According to DFT (PBEsol), BaAs2Bi in C2/m has a mean atomic volume of 30.0 Å3/atom.
According to SCAN+rVV10, LiO in C2/m (under an applied pressure of 3 GPa) has a mean atomic volume of 8.3 Å3/atom. Experiment gives LiO (P63/mmc) at ambient pressure a volume of 8.47 Å³/atom (diffraction).
According to r2SCAN meta-GGA, TlCaRhI6 in P312 has a calculated E_g^dir of 1.507 eV.
According to r2SCAN meta-GGA, GaAl2NAs2 in Cm has a ρ_calc of 4.242 g/cm^3, an avg. NN distance r_NN of 2.181 angstrom and a mean interatomic distance between gallium and its 3 nearest neighbouring atoms of 2.237 angstrom.
At the r2SCAN meta-GGA level, Cd2Zn2S3Te in R3m shows a length of lattice vector a of 4.075 angstrom, a lattice parameter c of 40.85 angstrom, a ρ_calc of 4.912 g/cm^3 and an avg. NN distance r_NN of 2.441 angstrom.
According to OFR2, Au2CdSnTe4 in I-42m has a calculated band gap E_g of 0.00 eV.
According to DFT (PBEsol), Zn4STe3 in Amm2 has a mean atomic volume of 25.7 Å3/atom.
At the DD-r²SCANH level, griceite (LiF) shows a calculated band gap E_g of 15.55 eV. Experimentally, it has a band gap of 13.7 eV (single crystal, direct).